DFT results

Cu3Mo2Cl9 [Cm] was studied in DFT-r2SCAN, where its volume equals 22.8 Å^3/atom. Within DFT-r2SCAN, W2NiIr4Ga [I4/mmm] is found to have a volume of 14.1 Å^3/atom. Ca3Co3Fe2O12 [I41/acd] was studied in r2SCAN+U, where its volume equals 11.4 Å^3/atom. Within DFT-r2SCAN, CaCuN [P4/mmm] is found to have a volume of 15.3 Å^3/atom. CsCrBr3 [Cmcm] was studied in r2SCAN+rVV10, where its volume equals 31.1 Å^3/atom. Measurements on CsCrBr3 (P63mc) find a volume of 32.44 Å³/atom (diffraction). Within r2SCAN+rVV10, FeNb2S6 [P63/mcm] is found to have a volume of 18.5 Å^3/atom. Within DFT-r2SCAN, U2OsC2 [I4/mmm] is found to have a volume of 15.0 Å^3/atom. TlTaO3 [R-3] was studied in DFT-PBE, where its volume equals 20.8 Å^3/atom.